At the PBE level, ordered Ge$_{0.5}$Si$_{0.5}$O$_{2}$ in P6$_{3}$ shows a mean electron effective mass of 0.55 electron masses. According to LDA, gamma-InSe in R3m has a bulk modulus of 29 GPa. In the lab, InSe (R3m) shows a bulk modulus of 24 GPa (γ, single crystal, single-crystal XRD). At the PBE+D3(BJ) level, ordered In$_{0.5}$Ga$_{0.5}$P$_{0.625}$As$_{0.375}$ in Cm (-0.8% axial strain in the [010] direction) shows a calculated band gap of 0.51 eV. At the mBJ level, YF$_{3}$ in Fm$\bar{3}$m (with the lattice vectors of BiF$_{3}$) (remark: doubtful) shows a mean electron effective mass of 1.21 electron masses. According to rigid-ion Morse (force field), tetragonal TiBaO$_{3}$ in P4mm (biaxial ε$_{∥}$ = +1%, (110) plane) has a volume of 13.0 Å³ per atom. As measured, unstrained TiBaO3 (P4mm) has a volume of 12.85 Å³/atom (diffraction). At the HSE06@PBE level, β-SbO2 in C2/c shows a calculated band gap of 3.30 eV. Experiment gives SbO2 (Pna21) a band gap of 3.26 eV (powder, UV-vis absorption at room temperature). According to PBEsol, Ti2VMn2Zn3 in Amm2 (+2% biaxial strain in the (001) plane) (remark: doubtful) has a density of states within about 0.2 eV of the Fermi level of 0.732 states/eV per atom, a spin polarisation near the Fermi level of 22.66 %, a largest spin moment on one atom of 2.307 μB, an energy relative to the unstrained cell of 2.803 meV/atom and a mean in-plane stress, positive in tension of 1.815 GPa. According to r2SCAN, PbSi$_{5}$C$_{4}$Ge$_{2}$ in R3 has a mean electron effective mass of 0.55 electron masses. At the PET-OMat-S (machine-learned potential) level, C14 Laves phase Cd$_{2}$Ca shows a shear modulus (Hill average) of 13.94 GPa, a Young's modulus (Hill average) of 37.13 GPa, an elastic constant C11 of 59.95 GPa, an elastic constant C12 of 35.05 GPa, an elastic constant C13 of 21.94 GPa and an elastic constant C33 of 55.23 GPa. According to r2SCAN+D4, S in P3$_{2}$21 (biaxial ε$_{∥}$ = +1.5%, (0001) plane) has a calculated smallest direct gap of 2.514 eV. According to GFN1-xTB (tight binding), In3ScN4 in Pm (on the lattice of In3AlN4) has a bulk modulus of 27 GPa. According to GFN1-xTB (tight binding), HfSi$_{5}$N$_{8}$ in R$\bar{3}$m has a calculated band gap of 1.51 eV. According to PBE+U, Al$_{4}$Ga$_{4}$Fe$_{4}$Eu in I4/mmm has a net magnetic moment of 0.06 μB per atom. According to r2SCAN+rVV10, Bi2O2Se in I4/mmm has a formation energy of -1.16 eV per atom. In experiments on it, the formation enthalpy is -438 kJ/mol, or -0.907 eV per atom (give or take 0.035, at 298 K, from decomposition pressures). According to PBEsol, ordered Cd$_{0.5}$Zn$_{0.5}$C$_{2}$N$_{2}$S$_{2}$ in I$\bar{4}$ (+2.4% axial strain in the [001] direction) has a mean transverse strain of -0.349 %. According to LDA, MoTaS$_{4}$ in P$\bar{6}$m2 (biaxial ε$_{∥}$ = +0.75%, (0001) plane) has a volume of 17.7 Å³ per atom. According to PBE, ZnCd$_{2}$N$_{2}$ in I4/mmm (remark: doubtful: it includes the strain energy of another functional's geometry) has a formation energy of 0.48 eV per atom. At the HSEsol level, a nanosheet of Y$_{2}$MgH$_{8}$ shows a calculated smallest direct gap of 3.895 eV. At the rev-vdW-DF2 level, h-BN in P63/mmc (-3% uniaxial strain along [1-100]) shows a lattice constant a of 2.458 Å, a lattice constant c of 6.530 Å, a density of 2.367 g/cm³, a mean distance to the nearest neighbour of 1.419 Å, a shortest distance from N to its first shell of neighbours of 1.419 Å and a longest distance from N to its first shell of neighbours of 1.440 Å. Measurements on unstrained BN (hexagonal, graphite-type, P63/mmc) find a = 2.504 Å. Measurements on unstrained BN (layered, graphite-like, P63/mmc) find a density of 2.25 g/cm³. At the PBEsol level, NiAlCo in P3m1 shows a density of 7.033 g/cm³, a mean distance to the nearest neighbour of 2.448 Å, a lattice constant a of 2.601 Å, a lattice constant c of 5.827 Å and a mean distance from the Al site to its 12 nearest neighbours of 2.525 Å. At the PET-OMat-S (machine-learned potential) level, Zr3Sn3N8 in R-3m shows a volume of 13.8 Å³ per atom. According to PET-OMat-S (machine-learned potential), Sc2InAlN4 in C2/m (+2.4% uniaxial strain along [100], other dimensions held) has a lowest optical phonon at the zone centre (negative if imaginary) of 127.6 cm⁻¹. At the PBE level, Zn$_{6}$CN$_{2}$Te in Pmn2$_{1}$ (+3.6% biaxial strain parallel to (100), zero out-of-plane strain) shows a hole mass (harmonic mean over directions) of 1.476 m_e, an energy relative to the unstrained cell of 9.927 meV/atom and a mean in-plane stress, positive in tension of 2.258 GPa. At the MACE-MPA-0 (machine-learned potential) level, ordered Sc$_{0.25}$Ga$_{0.5}$Al$_{0.25}$N in P4mm shows a formation energy of -0.75 eV per atom. According to PBE, ordered Cd$_{0.5}$Mg$_{0.5}$S$_{0.5}$Te$_{0.5}$ in R3m (biaxial ε$_{∥}$ = +1%, (10$\bar{1}$0) plane) has a volume of 29.8 Å³ per atom. At the PBEsol level, TaAlO$_{4}$ in P$\bar{4}$m2 (4.5 GPa) shows a volume of 9.6 Å³ per atom. In the lab, TaAlO4 (C2/m) at ambient pressure shows a volume of 11.73 Å³/atom (diffraction). At the r2SCAN level, SeBr in Aea2 (2 GPa) shows a hole mass (harmonic mean over directions) of 0.466 m_e. At the rev-vdW-DF2 level, SnPbS$_{2}$ in P$\bar{1}$ shows a density of 6.356 g/cm³, a mean distance to the nearest neighbour of 2.675 Å, a lattice constant a of 5.940 Å, a lattice constant b of 5.946 Å and a lattice constant c of 12.22 Å. When SnPbS2 (teallite, Pnma) is measured, the density is 6.4 g/cm³. According to PBE, SnTi$_{2}$Ba$_{3}$O$_{9}$ in Amm2 (+1.6% axial strain in the [001] direction) has a mean electron effective mass of 2.66 electron masses. At the PBE level, ZnPbTl$_{2}$Br$_{6}$ in P4/mmm (1.5 GPa) shows a volume of 34.3 Å³ per atom. At the PW91 level, ordered Ta$_{1.5}$Nb$_{0.5}$S$_{5}$ in P4mm (2 GPa) shows a calculated band gap of 0.00 eV. According to PBEsol, Sr2ZrHfO6 in P4/mcc has a formation energy of -3.46 eV per atom.